Simulation summary

With r2SCAN+SOC, we obtain for TaMo [Fd-3m] a density of states N(E) averaged over approximately EF ± 0.2 eV of 0.715 states/eV per atom.
Calculations on RuMn [P4/mmm] with HSE06 (remark: doubtful: it relaxed to a cell whose proportions differ from the given one's by over 8%) yield a density of states N(E) averaged over approximately EF ± 0.4 eV of 0.505 states/eV per atom, a spin polarization near the Fermi level of -16.29 %, a G_VRH of 43.28 GPa, a VRH Young's modulus of 117.8 GPa, a largest local spin magnetic moment μ_spin of 4.364 μ_B and a ν_VRH of 0.361.
Experiment gives SiO2 (amorphous) an electron mass of 0.5 m_e (film, tunnelling effective mass, thermally grown thin oxide, Fowler-Nordheim tunnelling). With rSCAN, we obtain for α-cristobalite SiO2 ([001], [110] shear strain component = +4.5%) an electron effective mass m* of 0.54 mₑ.
Calculations on Ag2Li2TiS4 [Aem2] with PET-OMat-S (machine-learned potential) yield an atomic volume of 21.6 Å^3/atom.
With AM05, we obtain for MoCoPt2 [Pmm2] (90° spin spiral) a calculated band gap Eg of 0.00 eV.
With r2SCAN, we obtain for ZrNiGe4 [P4/mmm] a density of states N(E) averaged over approximately EF ± 0.2 eV of 0.425 states/eV per atom.
Experimentally, CsHF2 (I4/mcm) has a formation enthalpy of -923.9 kJ/mol (298.15 K, evaluated thermochemical table). Calculations on CsHF2 [P63/mmc] with PBEsol yield a ΔEf of -2.32 eV atom⁻¹.
Calculations on Nb5CuAl4 [P4/mmm] (under biaxial strain of +1.6% in the (110) plane) with LDA yield a calculated band gap Eg of 0.00 eV.
With SevenNet-0 (machine-learned potential), we obtain for Ca2MoO5 [C2] (under biaxial strain of -2.25% in the (001) plane) a total energy per atom referenced to zero strain of 5.331 meV per atom and a mean in-plane stress σ∥ (positive = tensile) of -2.452 GPa.
Calculations on In3S4 [Fd-3m] with OFR2 yield a calculated band gap Eg of 0.00 eV.
Calculations on Fe5Co2Ni [Cmm2] (uniaxial [100] strain of -2%) with EAM (force field) yield a total energy per atom referenced to zero strain of 1.054 meV per atom and a stress along the uniaxial loading direction (positive for tension) of -1.443 GPa.
Calculations on Fe3Pt2Pd3 [P-4m2] (under biaxial strain of +4.5% in the (001) plane) with LDA yield a magnetization M of 1.31 Bohr magnetons per atom.